Computed values

| Crystal | Symmetry | Functional | Volume [Å³ per atom] | measured |
|---|---|---|---|---|
| SiH₂F₂ | #215 | rev-vdW-DF2 | 16 | - |
| potassium gadolinium indium selenide (K₂GdInSe₄) | #121 | r2SCAN+rVV10 | 28 | - |
| tungsten oxide (WO₃) | #14 | r²SCAN | 13 | WO3 (P4/nmm): volume 13.83 Å³/atom (diffraction) |
| uranium hafnium nitride (UHfN₂) | #131 | r²SCAN | 13 | - |